Calculated properties

1. Cd2SeTe [P3m1]: PBE+D3(BJ) bulk modulus B 47 GPa
2. cubic Ba₂O₆SnTi [Fm3̄m]: PBEsol (remark: without LO-TO splitting) highest-frequency Γ mode without LO–TO splitting 739 cm^-1
3. RuIrSi4 [P4/mmm]: r2SCAN electronic DOS in a window of about ±0.2 eV centered on the Fermi energy 0.581 states/eV per atom
4. Ag3Sb [Pmm2]: LDA electronic DOS in a window of about ±0.2 eV centered on the Fermi energy 0.288 states/eV per atom, Fermi velocity averaged over the Fermi surface 9.474 10⁵ m/s
5. Pd5B [I4/mmm], +1.2% uniaxial strain along [110]: WC electronic DOS in a window of about ±0.2 eV centered on the Fermi energy 0.702 states/eV per atom
6. 19H-silicon carbide [P3m1], -0.5% (101̄0) biaxial strain: PBE cell volume per atom 10.5 Å³ per atom; vs experimental value: unstrained SiC (P3m1): volume = 10.34 Å³/atom (diffraction)
7. hexagonal Ag₂S₆TeV₃ [P6̄2m]: rSCAN (remark: doubtful: it includes the strain energy of another functional's geometry) formation energy -0.84 eV atom⁻¹
8. rhombohedral AlGa₂LuSe₆ [R3]: revPBE+D3(BJ) (remark: doubtful: the gap is so narrow that the bands may be inverted) electron effective mass m* 0.05 m0